We ran DFT (LDA) on Au2AgMnS4 (I-42m) and found that its mean density of states in a window of roughly ±0.4 eV centred on EF is 0.528 states/eV per atom, its spin polarization near the Fermi level is 33.24 % and its largest local magnetic moment (spin contribution) is 1.750 μ_B. We ran DFT (LDA) on Sn2GeSi2 (R-3m) (+0.8% biaxial strain in the (0001) plane) and found that its volume per atom is 25.9 Å³ per atom. When SnZrHfS6 (Cm) (under biaxial strain of -1% in the (001) plane) is calculated with GW (G₀W₀@r2SCAN), the calculated smallest direct gap is 2.334 eV. We ran PBEsol+DMFT on NiPt2Cr (P4/mmm) and found that its maximum long-time d-shell magnetic moment in the paramagnetic phase is 3.315 μ_B and its maximum short-time (τ = 0) d-shell moment is 3.609 μ_B. We ran DFT-PBEsol on RuW4Ta (P-3m1) and found that its resistivity ρ at 300 K is 38.6 μΩ cm. When ordered Si0.5Ge0.1Sn0.4 (R3m) is calculated with MACE-MPA-0 (machine-learned potential), the volume per atom is 26.3 Å³ per atom. We ran DFT-HSE06 on Pb2Mn (I4/mcm) and found that its lowest zone-center optical phonon frequency (negative if imaginary) is 31.74 cm^-1. We ran GW (G₀W₀@PBE) on TiSi2C3 (P3m1) (5 GPa) and found that its calculated smallest direct gap is 1.855 eV. We ran DFT-r2SCAN on D019 Co3W (P6_3/mmc) (under biaxial strain of -1.5% in the (10-10) plane) and found that its mean density of states in a window of roughly ±0.2 eV centred on EF is 0.565 states/eV per atom, its spin polarization near the Fermi level is 15.96 %, its largest local magnetic moment (spin contribution) is 0.772 μ_B, its strain energy per atom is 7.221 meV atom⁻¹ and its ⟨σ∥⟩ (tension positive) is -7.295 GPa. When VCa2O4 (I4/mmm) is calculated with r2SCAN+SOC, the mean density of states in a window of roughly ±0.2 eV centred on EF is 0.270 states/eV per atom, the largest local magnetic moment (spin contribution) is 0.958 μ_B and the magnitude of the largest atomic orbital magnetic moment is 0.025 μ_B. When BaSi2 (orthorhombic, Pnma) is measured, the highest zone-centre phonon is 486 cm⁻¹ (film, Raman microscopy). When BaSi2 (P6/mmm) (+1% [11-20] uniaxial strain, lateral dimensions fixed) is calculated with DFT-PBEsol (remark: without LO-TO splitting), the maximum zone-center phonon frequency (no LO-TO splitting) is 427 cm^-1. When BaSr2ZnSi2O8 (P-3m1) is calculated with rigid-ion Morse (force field), the GH is 46.52 GPa, the Hill-averaged Young's modulus is 119.4 GPa, the C11 is 157.7 GPa, the C12 is 69.06 GPa, the C13 is 36.06 GPa and the C33 is 229.3 GPa. When Ru3Pt3GeSi2 (P-62m) is calculated with r2SCAN+SOC, the volume per atom is 14.3 Å³ per atom. When Rh2BaGeAs (I4mm) (under biaxial strain of -1.5% in the (001) plane) is calculated with DFT-r2SCAN, the calculated bandgap energy is 0.00 eV. When Hf4Si2AsPTe4 (I-42m) is calculated with rVV10, the mean density of states in a window of roughly ±0.4 eV centred on EF is 0.246 states/eV per atom, the GH is 32.56 GPa, the Hill-averaged Young's modulus is 80.27 GPa, the largest normal-mode wavenumber at the simulation cell's Brillouin-zone center is 341.3 cm^-1, the alloy formation enthalpy from the P-4m2 parent compounds Hf2SiAsTe2 and Hf2SiPTe2 is 1.373 meV atom⁻¹ and the Hill-averaged Poisson ratio is 0.233. We ran PET-OMat-S (machine-learned potential) on LiO (P-6m2) (+4.5% shear, axes [0001] and [11-20]) and found that its strain energy per atom is 0.279 meV atom⁻¹ and its shear stress is 0.217 GPa.